crystal & symmetry & case & method & volume per atom [Å3/atom] & expt. \\
\hline
Al2B2P3Sb & R3m, No. 160 & - & PET-OMAD-S (machine-learned potential) & 17.5 & - \\
diamond cubic Si & Fd-3m & - & rSCAN & 20.1 & volume = 20.02 Å³/atom (diffraction) \\
Cs2PbBrI3 & Immm, No. 71 & - & PBEsol & 49.3 & - \\
AgMg2GaO4 & I-42m & - & PBEsol & 12.6 & - \\
ZrSnPt3Se10 & P3m1 & at 3 GPa & GFN1-xTB (tight binding) & 19.3 & - \\
Y3InSc4Te4 & I4mm, No. 107 & - & PBEsol & 24.7 & - \\
L10 PtMn & - & - & r2SCAN+rVV10 & 14.6 & volume = 14.66 Å³/atom (diffraction) \\
CsKS2 & Imm2, No. 44 & - & LDA & 34.8 & - \\
Ti3NbC2N2 & P4mm & - & SCAN & 10.1 & - \\
AgCd2TlSe4 & I-42m, No. 121 & - & r2SCAN & 29.1 & - \\
Zr3ScCd4 & I4mm, No. 107 & - & PBEsol & 21.2 & - \\
SnGeSeTe & R3m, No. 160 & at 1.5 GPa & PET-OMat-S (machine-learned potential) & 27.1 & - \\
HfTaNi4Si4 & Cmmm & - & r2SCAN & 13.0 & - \\
IrPt2Al2 & C2/m & - & HSE06 & 15.0 & - \\
Ti2Co2Al & Immm, No. 71 & - & PET-OMat-S (machine-learned potential) & 13.8 & - \\
MgSnSe3 & R-3, No. 148 & - & MS-PBEl & 25.1 & - \\
TiTaW2 & F-43m & - & BEEF-vdW & 16.6 & - \\
La2SSeH2 & P-3m1, No. 164 & - & PET-OMAD-S (machine-learned potential) & 18.2 & - \\
ZnHfF6 & R-3, No. 148 & - & optB88-vdW & 13.4 & - \\
HfZrIr2As2 & P-4m2, No. 115 & - & PBEsol & 18.7 & - \\
In5AlAs3Bi3 & P3m1, No. 156 & -2% uniaxial strain along [11-20] & r2SCAN & 32.0 & - \\
Hf2S & P63/mmc & +0.75% biaxial strain in the (0001) plane & rSCAN & 19.5 & - \\
BAl2As3 & P3m1, No. 156 & - & PBEsol & 19.8 & - \\
SnPbGe2Te6 & P312, No. 149 & +0.5% biaxial strain in the (0001) plane & rVV10 & 33.9 & - \\